Compound, Space group, System, Method, Remark, Result, expt.
AgB, R-3m, -, DFT-r2SCAN, -, calculated band gap 0.00 eV, -
TaMo3, "Immm, #71", -, r²SCAN+SOC, -, volume 16.1 Å³/atom, -
IrGa2, Fm-3m, -, revTPSS, -, volume 16.7 Å³/atom, IrGa2 (Cmcm): volume = 15.32 Å³/atom (diffraction)
Ta4TiN5, "P-6m2, #187", -, DFT-PBEsol, -, phonon-limited resistivity at 300 K 29.1 μΩ cm, -
VRuIrPt, "Pmmm, #47", -, MACE-MPA-0 (machine-learned potential), -, bulk modulus 306 GPa, -
Mo3Co, Pm-3n, -, DFT (LDA), doubtful, energy of formation 0.04 eV/atom, -
CsHS, "P21/m, #11", ε_biax = +1% in the (010) plane, DFT-HSE06, -, calculated band gap 4.23 eV, -
AgCdAlTe3, "Cm, #8", -, r²SCAN+rVV10, -, volume 31.7 Å³/atom, -